We ran LDA (VWN) on CoPt3 [Pm-3m] (+0.5% uniaxial strain along [001]) and found that its magnetic moment per atom is 0.68 μB per atom. When unstrained Co0.25Pt0.75 (Pm-3m) is measured, the saturation moment per atom is 0.7 μB.

When Ca1 Gd1 P1 Te1 [R3m] is calculated with r2SCAN meta-GGA, the magnetic moment per atom is 1.75 μB per atom.

We ran DFT-LDA on Fe1 Ir3 Pd3 Pt1 [Pmm2] (spins 120° spiral) and found that its magnetic moment per atom is 0.00 μB per atom.

When C30H16N9 [P-1] is calculated with r2SCAN+D3(BJ), the magnetic moment per atom is 0.02 μB per atom.

When Au2 Ce1 Ga2 [I4/mmm] is calculated with WC, the magnetic moment per atom is 0.16 μB per atom.

When LaMnSbO6 [P312] (-2% biaxial strain in the (0001) plane) is calculated with HSE06 hybrid DFT, the magnetic moment per atom is 0.33 μB per atom.

We ran DFT (PBEsol) on CrCo7 [P4/mmm] (remark: doubtful) and found that its magnetic moment per atom is 0.95 μB per atom.

When Ge1 Ni1 O3 [R-3] (R-3 order with 62% unlike pairs) is calculated with N12 (remark: not the ground state), the magnetic moment per atom is 0.40 μB per atom.

When Br6 K1 Re1 [R-3] is calculated with PBEsol+SOC, the magnetic moment per atom is 0.23 μB per atom.

When Ba2 Fe3 Ga1 O8 [P3] is calculated with PBEsol+SOC (remark: not the ground state), the magnetic moment per atom is 1.07 μB per atom.

We ran HSE06 hybrid DFT on AgCo3CuAl3 [P4mm] and found that its magnetic moment per atom is 0.65 μB per atom.

When Gd1 Zn2 [Fd-3m] is calculated with SCAN, the magnetic moment per atom is 0.00 μB per atom.

We ran SOGGA on Mn3Ni5 [Cmmm] (+2% uniaxial strain along [010]) and found that its magnetic moment per atom is 1.65 μB per atom.

We ran DFT (PBEsol) on Ag3 Cr1 H6 [C2/m] and found that its magnetic moment per atom is 0.30 μB per atom.

We ran DFT (PBEsol) on F6 Ga1 In1 Mn1 [P312] and found that its magnetic moment per atom is 0.56 μB per atom.

When Na1 Nd1 O2 [R-3m] is calculated with PBEsol+SOC, the magnetic moment per atom is 0.74 μB per atom.

We ran MS-PBEl on Co7 Mn1 [P-6m2] and found that its magnetic moment per atom is 1.80 μB per atom.

When Cr1 Hf4 N4 [I4/m] (on the lattice of Hf4TiN4) is calculated with HSE06 hybrid DFT, the magnetic moment per atom is 0.20 μB per atom.

We ran r2SCAN meta-GGA on Fe1 K1 O3 [Pm-3m] and found that its magnetic moment per atom is 0.88 μB per atom.

We ran HSE06 hybrid DFT on Mn3 Pd4 [C2/m] (remark: not the ground state) and found that its magnetic moment per atom is 2.03 μB per atom.

When Ag3 Al3 Co2 [P4/mmm] (at 10 GPa) is calculated with SCAN+rVV10, the magnetic moment per atom is 0.25 μB per atom.

When Co1 Ru3 Sc2 [R-3m] (+2% uniaxial strain along [0001], other dimensions held) is calculated with r2SCAN meta-GGA, the magnetic moment per atom is 0.15 μB per atom.

When C1 Cl2 Eu2 N2 [C2/m] is calculated with DFT (PBEsol), the magnetic moment per atom is 2.00 μB per atom.

When Fe5 Mn1 Pd2 [Pmmm] (-1% biaxial strain in the (001) plane) is calculated with r2SCAN meta-GGA, the magnetic moment per atom is 2.40 μB per atom.